| Formula | Space group | Case | Theory | Calculated VBM–CBM gap [eV] | lab value |
|---|---|---|---|---|---|
| (0001)-oriented hexagonal intermetallic HfNi$_3$ surface | P6$_3$/mmc | film thickness 12.9 Å | r2SCAN | 0.0 | - |
| hexagonal Hg$_3$AsSe$_4$I | P6$_3$mc | two-dimensional (2D) nanosheet, 2 ML | HSE06@PBE | 2.1 | Hg3AsSe4I (P63mc): optical gap = 2.13 eV (taken as an indirect gap, at an unstated temperature, from a Tauc plot of absorption, on a single crystal) |
| (010)-oriented alpha′-gallium(III) sulfide surface | Cc | film thickness 9.8 Å | PBE+D3(BJ) | 1.9 | bulk Ga2S3 (Cc): band gap = 3.4 eV |
| (100)-oriented monoclinic intermetallic Hf$_4$PtCd surface | C2/m | film thickness 11.3 Å | PBEsol | 0.0 | - |
| orthorhombic GaTeCl | Pnnm | - | PBEsol+D3(BJ) | 2.1 | - |
| AlGaAs2 | Cm | (010) surface, 6.0 Å film | HSE06@PBE | 1.5 | - |
| PbSe | - | sheet | revPBE | 1.3 | - |
| M'-LuTaO4 | P2/c | - | PBEsol | 4.0 | - |